tetragonal ZnPd₂Fe [I4/mmm], spins parallel
functional: r²SCAN
volume: 13.9 A^3/atom

Ta2Nb2Ni5 [Immm]
functional: HSE12
volume: 13.6 A^3/atom

orthorhombic Al₂Ga₅InP₂As₆ [Fmm2], -1.5% biaxial strain in the (001) plane
functional: r²SCAN
volume: 22.4 A^3/atom

orthorhombic Al₄CO₄ [Cmc2₁], -1% uniaxial strain along [100]
functional: HSE06
volume: 12.4 A^3/atom
expt.: unstrained Al4CO4 (Cmc21): volume = 12.46 Å³/atom (diffraction)

Sc4Se3Te3 [R-3m], +0.75% biaxial strain in the (0001) plane
functional: r²SCAN+D3(BJ)
volume: 27.1 A^3/atom

Ba4RhAu [C2/m]
functional: PBEsol
volume: 43.0 A^3/atom

tetragonal HgPbCdMgSe₄ [I-4], at 1.5 GPa
functional: PBEsol
volume: 29.3 A^3/atom

monoclinic C₂H₆Mg [P2₁/c]
functional: r²SCAN+D3(BJ)
volume: 8.3 A^3/atom

Nb2Co2SiGe [P-4m2], -2.4% uniaxial strain along [001]
functional: HSE06
volume: 14.5 A^3/atom

tetragonal Hg₄Au₃ [I4/mmm]
functional: r²SCAN
volume: 21.1 A^3/atom

RuCo3Ag [R3m]
functional: PBEsol
volume: 12.4 A^3/atom

rhombohedral MoV₂TaO₆ [R3], +0.8% biaxial strain in the (0001) plane
functional: PET-OMat-S (machine-learned potential)
remark: doubtful: it relaxed to a cell whose proportions differ from the given one's by over 8%
volume: 12.1 A^3/atom